Q: What does DFT (r2SCAN) give for NdMo6As2S6 (R-3) (remark: 4f levels left out)?
A: The calculated band gap is 0.00 eV.

Q: What does hybrid DFT (HSE06) give for Na2CdTe2 (Cmc21)?
A: The calculated band gap is 1.97 eV.

Task: estimate the DFT (r2SCAN) result for Sm2HfN3 (Fddd) (remark: 4f levels left out).
Answer: calculated band gap 0.00 eV

Experiment gives Ag2GeS3 (Cmc21) a band gap of 1.98 eV (optical absorption edge).
Q: What does r²SCAN+rVV10 give for Ag2GeS3 (Cmc21)?
A: The calculated band gap is 0.92 eV.